Calculated properties

r2SCAN gives Na3OsO4 [Cmmm, #65] a maximum local moment m_max of 0.42 Bohr magnetons, a spontaneous magnetization of 0.13 T, an abs((N_↑ − N_↓)/(N_↑ + N_↓)) at EF of 100 % and an energy change from FM to the most stable non-FM ordering of 10 meV per magnetic atom.

PBE gives Pt2NiAl [P4/mmm] a maximum local moment m_max of 0.49 Bohr magnetons, a spontaneous magnetization of 0.14 T, an abs((N_↑ − N_↓)/(N_↑ + N_↓)) at EF of 28 % and an energy change from FM to the most stable non-FM ordering of 11 meV per magnetic atom.

r2SCAN+rVV10 gives η-trimanganese dinitride [I4/mmm, #139] a maximum local moment m_max of 3.36 Bohr magnetons, a spontaneous magnetization of 0.00 T, an abs((N_↑ − N_↓)/(N_↑ + N_↓)) at EF of 0.0 % and an energy change from FM to the most stable non-FM ordering of -258 meV per magnetic atom. As measured, it has an ordered moment of 3.4 μB (for Mn, 11 K, neutron powder diffraction).

PBE gives BaMn2Sb2 [I4/mmm, #139] a maximum local moment m_max of 3.70 Bohr magnetons, a spontaneous magnetization of 0.00 T and an energy change from FM to the most stable non-FM ordering of -286 meV per magnetic atom. When it is measured, the ordered moment is 3.83 μB (tetragonal ThCr2Si2-type, single crystal, for Mn, 6 K, single-crystal neutron diffraction).

HSE06 predicts that MnB2O4 [I-4, #82] has a maximum local moment m_max of 4.18 Bohr magnetons, a spontaneous magnetization of 0.00 T and an energy change from FM to the most stable non-FM ordering of -14 meV per magnetic atom.

r2SCAN+rVV10 predicts that CsMnIO6 [P312, #149] has a maximum local moment m_max of 2.48 Bohr magnetons, a spontaneous magnetization of 0.00 T and an energy change from FM to the most stable non-FM ordering of -4 meV per magnetic atom.

r2SCAN+rVV10 predicts that KMnO2 [Cmcm, #63] has a maximum local moment m_max of 3.05 Bohr magnetons, a spontaneous magnetization of 0.00 T and an energy change from FM to the most stable non-FM ordering of -96 meV per magnetic atom.

r2SCAN predicts that MgTiCu2 [I4/mmm, #139] has a maximum local moment m_max of 0.06 Bohr magnetons, a spontaneous magnetization of 0.02 T, an abs((N_↑ − N_↓)/(N_↑ + N_↓)) at EF of 13 % and an energy change from FM to the most stable non-FM ordering of 0.0 meV per magnetic atom.